DFT results

According to r2SCAN+rVV10, Sr [Im-3m, #229] (biaxially strained by -0.75% in the (111) plane) has a V/N of 54.1 Å3/atom. Measurements on unstrained Sr (Fm-3m) find a volume of 56.32 Å³/atom (diffraction). At the PET-OMat-S+D3(BJ) (machine-learned potential) level, TiNBr [R-3m, #166] shows a V/N of 16.0 Å3/atom. When TiNBr (Pmmn) is measured, the volume is 18.26 Å³/atom (diffraction). According to MS2, AlNaO2 [P63/mmc, #194] has a V/N of 11.2 Å3/atom. At the HSE06 hybrid DFT level, Al2CoTeO8 [Cmmm, #65] shows a V/N of 9.3 Å3/atom.